How well do first-principles methods describe K3NaCr2O8 (C2/c)?

### Volume
| source | value | notes |
|---|---|---|
| r²SCAN | 15.68 Å³/atom | calculated |
| lab | 15.88 Å³/atom | diffraction |
| lab | 15.86 Å³/atom | diffraction |